A (100)-cut slab of titanium monosilicide (TiSi) (about 7 Å thick) was studied in PBEsol, where its DOS within ~0.2 eV of E<sub>F</sub> equals 0.682 states/eV per atom.
Within PBE, B2 cobalt aluminide is found to have a mean atomic volume of 11.7 A^3/atom.
The neutral In vacancy in indium arsenide (InAs) (P3m1, #156) (under +2% of biaxial strain in the (0001) plane, 36-atom cell) was studied in PBEsol (remark: doubtful: the moment doesn't fit the electron count, so bands are partly filled on this k-mesh), where its net magnetic moment of the simulation cell (spin only) equals 0.501 μB and its highest spin magnetic moment among all atomic sites equals 0.060 μB.
The neutral O vacancy (site 3 of 3) in strontium orthotitanate (Sr<sub>2</sub>TiO<sub>4</sub>) (Immm, #71) (under -0.75% of biaxial strain in the (100) plane, 35-atom cell, from the pure elements) was studied in r2SCAN (remark: doubtful), where its energy of formation equals 6.16 eV.
Within SevenNet-l3i5 (machine-learned potential), the neutral Sb vacancy in Al<sub>2</sub>AsSb (P-4m2, #115) (32-atom cell, from the pure elements) is found to have an energy of formation of 2.54 eV.
The (010) surface of zirconium titanate (ZrTiO<sub>4</sub>) (Pc, #7) (5.0 Å film) was studied in PBEsol, where its electron affinity (EA) equals 4.41 eV.
Within WC, an As substitutional on C (3-fold site) in C<sub>2</sub>SiZr (R3m, #160) (1 in 14) is found to have a theoretical maximum gap around the Fermi energy of 1.210 eV and a theoretical E<sub>gap</sub> (HOMO-LUMO) of 0.000 eV.
Within PBE, β-silicon nitride(0001) surface (P6<sub>3</sub>/m, #176) (4.4 Å film) is found to have a theoretical smallest direct gap of 1.366 eV. Measurements on bulk Si3N4 (Fd-3m) find a band gap of 4.85 eV (powder, soft X-ray emission and absorption).
Within PET-OMat-S (machine-learned potential), Ge2ScBiSeTe4 (Cm) is found to have a mean atomic volume of 31.0 A^3/atom.
Within LDA, the (110) surface of cristobalite-like GeSe2 (I-42d) (14.3 Å film) (remark: doubtful: it includes the strain energy of another functional's geometry) is found to have a surface energy of 0.62 J m-2.
Neutral antisite Si on the C sublattice in CGe<sub>3</sub>Si<sub>3</sub>Sn (R3m, #160) (32-atom cell) was studied in r2SCAN, where its DOS within ~0.4 eV of E<sub>F</sub> equals 0.038 states/eV per atom.
Within PBEsol, Si5C3Ge2 (Cm) is found to have an a of 5.665 angstrom, a unit-cell parameter b of 3.269 angstrom and a c of 14.82 angstrom.